First-principles data

crystal  space group  system  functional  remark  result  experiment
cubic Al1 Co7  Fm-3m, #225  [001] axis strained uniaxially by +1.5%  PBEsol  -  volume per atom 10.7 Å³ per atom  -
Ti2Pt2GeSi  R3m  -  GLLB-SC  -  CBM effective mass 0.66 m_e  -
hexagonal La1 Pd1 Si1  P-6m2, #187  under uniaxial strain of +2.4% in the [1-100] direction, other dimensions fixed  r2SCAN  -  lowest zone-centre optic mode frequency (negative when imaginary) 95.39 1/cm  -
monoclinic Ag1 Na1 Nb6 O16  C2, #5  -  PBEsol  -  bulk elastic modulus 116 GPa  -
tetragonal Ca2 Cd1 In1  P4/mmm, #123  -  LAK  doubtful: it includes the strain energy of another functional's geometry  formation enthalpy -0.43 eV/atom  -
Sr2Fe2OSe2F2  I4/mmm  at 4 GPa  LDA  -  total magnetic moment per atom 0.87 μB per atom  -
monoclinic At4 La4 Se3 Te1  Cm, #8  -  HSE06+D3(BJ)  -  volume per atom 37.6 Å³ per atom  -
monoclinic Au1 Br2 Cl1 Na4  P2/m, #10  -  PBEsol  -  static k value 7.5  -
orthorhombic Al2 Ga3 In1 P6  Pmm2, #25  -  WC  -  hole effective mass m_h* harmonically averaged over directions 0.375 m_e  -
trigonal Al5 As2 In1 P4  P3m1, #156  -  GW (G0W0@PBEsol)  -  calculated electronic band gap 1.16 eV  -
NaIn3P2Te2  P-4m2  -2% biaxial strain in the (001) plane  TASK  -  calculated electronic band gap 1.52 eV  -
Cd3Zn2S5  R3m  -  PBEsol  doubtful  static k value 9.8  -
Sc2YAl3N6  P3m1  -  PBEsol  without LO-TO splitting  top zone-centre optical mode 721 1/cm  -
hafnon (hafnium orthosilicate)  -  -  PET-OMAD-S (machine-learned potential)  -  Voigt–Reuss–Hill shear modulus 107.6 GPa; E_Hill 278.0 GPa; elastic tensor component C11 418.2 GPa; elastic tensor component C12 63.48 GPa; elastic tensor component C13 147.3 GPa; elastic tensor component C33 471.8 GPa  Young's modulus 297 GPa (powder, nanoindentation)
trigonal Ba3 O1 Se2  P-3m1, #164  -  HSE06  -  volume per atom 30.5 Å³ per atom  -
tetragonal Mg2 Ni1 Rh1  P4/mmm, #123  -  MACE-MPA-0 (machine-learned potential)  without LO-TO splitting  top zone-centre optical mode 298 1/cm  -
monoclinic Ag2 In1 Zr1  P2/m, #10  -  HSE06  -  electronic density of states near the Fermi level (within about 0.2 eV) 0.367 states/eV per atom; average v_F 6.117 10⁵ m/s  -
trigonal As2 Li3 Sc1  P-3m1, #164  -  PBEsol  -  electronic density of states near the Fermi level (within about 0.2 eV) 0.067 states/eV per atom; Voigt–Reuss–Hill shear modulus 49.70 GPa; E_Hill 117.2 GPa; elastic tensor component C11 135.6 GPa; elastic tensor component C12 29.38 GPa; elastic tensor component C13 25.86 GPa  -
monoclinic Na2 S3 Sc1 Se1 Y1  Pm, #6  -  r2SCAN  -  mean clamped-ion dielectric constant 5.294; direction-averaged n(0) 2.301  -
tetragonal Cu1 Mg2 Pt1  I4/mmm, #139  in the unit cell of Mg₂PtPd  HSE06  -  calculated electronic band gap 0.00 eV  -
monoclinic S2 Se4 Te1 Zn7  Cm, #8  -  SevenNet-l3i5+D3(BJ) (machine-learned potential)  -  volume per atom 22.5 Å³ per atom  -
tetragonal Ga3 Ir4 Zn1  P4/mmm, #123  -  PET-OMat-S (machine-learned potential)  -  bulk elastic modulus 210 GPa  -
rhombohedral Ag1 Br6 Ca2 Li1  R3, #146  in the unit cell of LiCa₂AgCl₆  r2SCAN+D4  without LO-TO splitting  top zone-centre optical mode 332 1/cm  -
trigonal C1 Si3  P3m1, #156  -  PET-MAD-S 1.6 (machine-learned potential)  -  volume per atom 14.6 Å³ per atom  -